When SnNCl [P3m1] is calculated with DFT-LDA, the calculated smallest direct gap is 0.681 eV.

We ran GGA-PBE on Ni2CuAl3 [P4mm] (+1.6% uniaxial strain along [001]) and found that its density of states within about 0.2 eV of the Fermi level is 0.349 states/eV per atom.

We ran GGA-PBEsol on NbZr₂HfO₈ [Pmm2] (under uniaxial strain of -1.5% in the [100] direction) (remark: doubtful) and found that its density of states within about 0.4 eV of the Fermi level is 0.259 states/eV per atom.

We ran GGA-PBEsol on MnCrO₄ [P2₁/m] (under uniaxial strain of +0.8% in the [001] direction) and found that its largest spin moment on one atom is 2.792 μB, its energy relative to the unstrained cell is 0.170 meV/atom and its uniaxial stress, positive in tension is 0.835 GPa.

When Pb2ZrSnO6 [R3m] (-0.75% uniaxial strain along [0001]) is calculated with HSE06@PBE, the calculated smallest direct gap is 4.508 eV.

We ran GGA-PBEsol on HgZn4S3Se2 [Cm] and found that its shortest distance from Zn to its first shell of neighbours is 2.313 Å and its longest distance from Zn to its first shell of neighbours is 2.441 Å.

When CuCo [Pm3̄m] (at a pressure of 10 GPa) is calculated with GGA-PBEsol, the net moment is 0.71 μB per atom.

When ordered Zr₀.₂₅Hf₀.₇₅O₂ [P2/m] is calculated with TPSS (remark: doubtful: it includes the strain energy of another functional's geometry), the energy of formation is -3.52 eV per atom.

We ran GGA-PBE on Fe5Co3Ni2 [Cmmm] and found that its volume is 11.5 Å³ per atom.

We ran PET-OMat-S+D3(BJ) (machine-learned potential) on B1 YN and found that its volume is 14.4 Å³ per atom. Experiment gives YN (Fm-3m) a volume of 14.50 Å³/atom (diffraction).

When wurtzite AlP (uniaxially strained by +3% along [112̄0], zero transverse strain) is calculated with GW (G₀W₀@PBE), the calculated band gap is 2.44 eV. When unstrained AlP (F-43m) is measured, the band gap is 2.5 eV (300 K).

When Ta₂ScYO₈ [P2] is calculated with GGA-PBEsol, the shortest distance from Sc to its first shell of neighbours is 2.103 Å and the longest distance from Sc to its first shell of neighbours is 2.189 Å.